Calculated properties

Ag4Mn3O8 [P4332] was studied in r2SCAN+U, where its cell volume per atom equals 12 Å^3/atom.
Ni10Si3O16 [R-3m] was studied in r2SCAN+U, where its cell volume per atom equals 9 Å^3/atom.
YScS3 [Pnma] was studied in GGA-PBE, where its cell volume per atom equals 21 Å^3/atom.
ordered Cs0.5K0.5AuCl3 [I-4m2, No. 119] was studied in HSEsol, where its cell volume per atom equals 29 Å^3/atom.
Within HSE06 hybrid DFT, ordered BeBr0.5Cl1.5 [P21, No. 4] is found to have a cell volume per atom of 27 Å^3/atom.
TlZnCl3 [Cmcm, No. 63] was studied in r2SCAN meta-GGA, where its cell volume per atom equals 24 Å^3/atom.
cesium tellurite [P63cm, No. 185] was studied in r2SCANh, where its cell volume per atom equals 25 Å^3/atom.
Within r2SCANh, LiCaBi [F-43m, No. 216] is found to have a cell volume per atom of 31 Å^3/atom.
BaOs4Sb12 [Im-3, No. 204] was studied in r2SCAN meta-GGA, where its cell volume per atom equals 24 Å^3/atom.
Within r2SCAN meta-GGA, beryllium tetrafluoroborate [I-42d, No. 122] is found to have a cell volume per atom of 15 Å^3/atom.
When KLuS2 (R-3m) is measured, the volume is 24.61 Å³/atom (301 K, diffraction). Within r2SCAN meta-GGA, KLuS2 [P63/mmc] is found to have a cell volume per atom of 25 Å^3/atom.
Within r2SCAN meta-GGA, EuB2O3F2 [P63cm, No. 185] is found to have a cell volume per atom of 10 Å^3/atom.